Calculated properties

Task: estimate the PBE result for AlBNP (P3m1) (+2% biaxial strain in the (0001) plane) (remark: without LO-TO splitting).
Answer: ω$_{max}$(Γ) 816 1/cm

Q: What does LAK give for a freestanding sheet of platinum disulphide (PtS$_{2}$)?
A: The average in-plane Young's modulus of the sheet is 91.42 N/m.

Task: estimate the LDA result for palladium ditelluride (PdTe$_{2}$) (P$\bar{3}$m1).
Answer: DOS within ~0.2 eV of E$_{F}$ 0.482 states/eV per atom and mean Fermi velocity ⟨v$_{F}$⟩ 6.809 10⁵ m/s

Task: estimate the r2SCAN result for VTaTiSi$_{6}$ (P2) (+2% biaxial strain in the (100) plane, other dimensions held).
Answer: DOS within ~0.2 eV of E$_{F}$ 0.298 states/eV per atom and mean in-plane stress (negative in compression) 8.760 GPa

Task: estimate the PBEsol result for L10 PtNi (P4/mmm) (spins alternating (001) planes).
Answer: DOS within ~0.4 eV of E$_{F}$ 1.726 states/eV per atom, maximum local spin moment 0.000 Bohr magnetons and E − E(FM start) 18.12 meV per Ni atom
When Ni0.5Pt0.5 (alloy, Fm-3m) is measured, the ordered moment is 0.28 μB (for Ni, magnetic diffuse neutron scattering).

Q: What does PBEsol give for cubic caesium lead bromide (Pm$\bar{3}$m) (+2% uniaxial strain along [110], other dimensions held)?
A: The calculated bandgap energy is 1.47 eV.

Q: What does SevenNet-0 (machine-learned potential) give for Ge$_{3}$As$_{4}$ (Fd$\bar{3}$m) (remark: without LO-TO splitting)?
A: The ω$_{max}$(Γ) is 206 1/cm.

Task: estimate the r2SCAN result for KLiMn3O6 (C2) (remark: doubtful: the run may have ended in a false, metastable or unconverged electronic or spin state).
Answer: electron effective mass m* 3.09 m_e

Task: estimate the PBEsol result for a freestanding sheet of SnSb$_{2}$Te$_{4}$ (remark: without LO-TO splitting).
Answer: ω$_{max}$(Γ) 170 1/cm

Q: What does PBE give for Cs$_{2}$TeSe$_{2}$ (Cmc2$_{1}$) (+1.6% uniaxial strain along [010])?
A: The electron effective mass m* is 0.54 m_e.

Task: estimate the PBE+U result for VCa$_{2}$Na$_{3}$O$_{6}$ (Fddd).
Answer: magnetization M 0.00 Bohr magnetons per atom

Q: What does rev-vdW-DF2 give for MoTiTe$_{4}$ (P$\bar{3}$m1) (-1% biaxial strain in the (0001) plane)?
A: The lattice strain perpendicular to the (0001) planes is 0.961 %.